DFT results

compound  space group  case  functional  remark  net magnetization [μB per atom]  experiment
Ag1 K1 O3 V1  Cmcm  -  PBE+U  -  0.17  -
cubic perovskite RbMnF3  Pm-3m  on the lattice of KMnF3  GGA-PBEsol  -  0.00  -
Cr1 S4 V1  P-6m2  -  PBE+D3(BJ)  -  0.11  -
Gd5B8Si2  P4/mbm  -  PBE+U  -  2.39  -
Bi4 Ca2 Mn1 Ti1  P-4m2  -  r²SCAN  doubtful  0.35  -
Hf4 Mn1 Zr3  Pmm2  under +1.12% shear between [001] and [010]  GGA-PBE  -  0.44  -
Co  Fm-3m  -  LDA  -  1.53  saturation moment per atom 1.7 μB (fcc, bulk phase value)
Cr2 Mn1 Sb3  P-3m1  biaxial ε_∥ = +1%, (0001) plane  LDA  -  1.30  -
Ruddlesden-Popper Sr2MnO4  -  -  LDA  -  0.00  -
NaLaVO4  I4mm  +3.6% shear strain between [001] and [100]  LDA  -  0.11  -
Ni3 O6 S1  R3  biaxial ε_∥ = +0.75%, (0001) plane  GGA-PBE  not the ground state  0.60  -
Ba1 Se3 V1  P63/mmc  AFM, alternating (0001) planes  GGA-PBEsol  -  0.00  -
VSeTe  P-6m2  P-6m2 order with 30% unlike pairs  r²SCAN  -  0.34  -
As1 Ca1 I1 Ti1  Pmm2  -  HSE  -  0.50  -
Au8 Co1 Eu2  P4/mmm  -  PBE+U  -  1.12  -
Fe6 Ge3 Li1 Sn1  R3m  biaxial ε_∥ = -1.6%, (0001) plane  GGA-PBEsol  doubtful  0.85  -
Cd1 Mn1 O6 Ti2  R3  under +1.2% shear between [11-20] and [0001]  PBE+U  -  0.50  -
FePtGe2  P21  +1.2% biaxial strain in the (001) plane  GGA-PBE  -  0.00  -
Al1 Mn1 Ru2  I4/mmm  biaxial ε_∥ = -3%, (001) plane  r²SCAN+rVV10  -  0.00  -
Co2Sn  P63/mmc  at 6 GPa  r²SCAN  -  0.70  Co2Sn (P63/mmc) at ambient pressure: saturation moment per atom 0.2667 μB (polycrystal, 10 K, magnetometry)
La1 Mn1 O6 Te1  Cc  -  PBE+U  -  0.44  -
Ca1 Fe3 O12 V4  C2/m  -  PBE+U  -  0.20  -
Fe1 Ni1  Pm-3m  at 2.5 GPa  LAK  -  1.92  Fe0.5Ni0.5 (alloy, Fm-3m) at ambient pressure: saturation moment per atom 1.65 μB (magnetisation)
N4 V1 Zr3  Pm-3m  +1% (001) biaxial strain, out-of-plane dimension fixed  GGA-PBEsol  -  0.00  -